According to DFT (r2SCAN), CoScGeH in P4/nmm, #129 has a magnetic moment per atom of 0.00 μ_B/atom.
According to DFT (PBEsol), Sc3Cd3CN in P3m1 has a mean atomic volume of 16.9 Å^3/atom.
According to DFT (r2SCAN), RuCe₂N₄ in I4/mmm, #139 has a mean atomic volume of 12.8 Å^3/atom.
At the hybrid DFT (HSE06) level, Cd₂CuLuSe₄ in P3m1, #156 shows a calculated VBM–CBM gap of 1.64 eV.
At the DFT (r2SCAN) level, PbAgSeI in P3m1, #156 shows a mean atomic volume of 33.6 Å^3/atom.
At the DFT (r2SCAN) level, CsMnTe2 in I-4m2 shows a degree of spin polarization of the current of 100 %, a smallest principal plasma frequency of 1.21 eV, an intraband plasma frequency maximised over crystal directions of 2.24 eV, a resistivity × mean free path (ρλ) of 50.4 10⁻¹⁶ Ω m², a ρ0λ along the optimal transport axis of 38.7 10⁻¹⁶ Ω m² and a highest ρλ among the transport axes of 126.9 10⁻¹⁶ Ω m².
According to r2SCAN with spin-orbit coupling, BiAuNa₂ in Cmcm, #63 has an E_inv (r2SCAN, negative for inverted bands) of 0.34 eV.
At the r2SCAN+rVV10 level, TaRbCl₆ in C2/c, #15 shows a calculated density of 3.73 g/cm³, a signed distance to the hull of all other phases (positive above) of -82 meV atom⁻¹ and an atomization energy per atom of 4.02 eV/atom.
At the r2SCAN+rVV10 level, Pb₂BaS₃ in Cmcm, #63 shows a max(⟨me*⟩, ⟨mh*⟩) of 0.33 mₑ.
At the r2SCAN+rVV10 level, Sc(SCN)S in P21/m shows a magnetic moment per atom of 0.00 μ_B/atom.
According to r2SCAN with independent particles and HSE06's gap, TaCu₂RbS₄ in Pma2, #28 has an ε∞ (IPA) of 4.72, an Abbe no. of 11.9, a variation of the optical absorption onset with polarisation of 0.03 eV, a photovoltaic efficiency limit for an absorber thickness of 500 nm of 1.5 % and an absorption coefficient at 589 nm of 0.00 per μm.
At the DFT (r2SCAN) level, MoTaRbO₆ in P4₁, #76 shows a calculated density of 5.39 g/cm³, a signed distance to the hull of all other phases (positive above) of 4 meV atom⁻¹ and an atomization energy per atom of 6.06 eV/atom.
According to DFT (r2SCAN), CdInBr3 in Pm-3m has a calculated density of 4.76 g/cm³, a signed distance to the hull of all other phases (positive above) of 90 meV atom⁻¹ and an atomization energy per atom of 2.35 eV/atom.
At the DFT (r2SCAN) level, Na₂C₂ in I4₁/acd, #142 shows a mean atomic volume of 17.7 Å^3/atom. In experiments on it, the volume is 17.13 Å³/atom (diffraction).
At the hybrid DFT (HSE06) level, AlZnAsSe in R3m, #160 shows a mean atomic volume of 23.0 Å^3/atom.
According to hybrid DFT (HSE06), USr₃N₄ in Fmm2, #42 has a calculated Eg (direct) of 2.46 eV.
According to r2SCAN+rVV10, SCl₄ in P2/c, #13 has a calculated density of 2.29 g/cm³, a signed distance to the hull of all other phases (positive above) of 32 meV atom⁻¹ and an atomization energy per atom of 1.98 eV/atom.
According to r2SCAN+rVV10, SrBi2Te4 in R-3m has a lowest optical phonon frequency of 27 cm-1 and a highest zone-centre vibrational frequency including the LO shift of 169 cm-1.
At the RPBE against the same mixture level, ReV₂LiO₉ in P4/n, #85 (compare: mixture) shows a RPBE energy relative to the mixture of competing phases of 35 meV atom⁻¹.
At the r2SCAN+rVV10 level, LuNa₃F₆ in Pm, #6 shows a mean atomic volume of 13.4 Å^3/atom.
At the DFT (r2SCAN) level, MnNaAs in P4/nmm, #129 shows a maximum local moment m_max of 3.96 μ_B, a magnetization of 0.00 T and a magnetic energy difference ΔE = E_other − EFM (lowest-energy other order) of -461 meV per magnetic atom. Experimentally, it has an ordered moment of 4.01 μB (PbFCl type, for Mn, extrapolated to 0 K).
At the vdW-DF-cx level, AlBeThC₂ in P3m1, #156 shows a mean atomic volume of 12.5 Å^3/atom.
According to DFT (r2SCAN), Hg₃Li₂ in P4/mbm, #127 has a formation energy per atom of -0.29 eV/atom.
According to DFT (r2SCAN), Be₃Ir in Immm, #71 has a mean atomic volume of 9.6 Å^3/atom.
According to DFT (PBEsol), Al₃PtIr₂Zr₃ in P6̄2m, #189 has a calculated density of 10.05 g/cm³ and an electronic density of states at the Fermi level N(EF) of 0.46 per eV per atom.
According to DFT (r2SCAN), SnAlBaH in P3m1, #156 has a formation energy per atom of -0.62 eV/atom.
According to DFT (r2SCAN), RaCuH2 in I4/mcm has a formation energy per atom of -0.19 eV/atom.
According to DFT (r2SCAN), TiThBa₂O₆ in R3̄, #148 has a formation energy per atom of -3.48 eV/atom.
At the DFT (r2SCAN) level, CuSrGe in P6₃/mmc, #194 shows a calculated density of 5.30 g/cm³, a signed distance to the hull of all other phases (positive above) of 18 meV atom⁻¹, an atomization energy per atom of 3.65 eV/atom and an electronic density of states at the Fermi level N(EF) of 0.74 per eV per atom.
At the DFT (PBE) level, PtNa₂AsP in Cmcm, #63 shows a magnetic moment per atom of 0.00 μ_B/atom.
According to hybrid DFT (HSE06), SnYLi in P6₃mc, #186 has a formation energy per atom of -0.77 eV/atom.
According to DFT (r2SCAN), PbYLi in Pnma, #62 has a mean atomic volume of 23.9 Å^3/atom.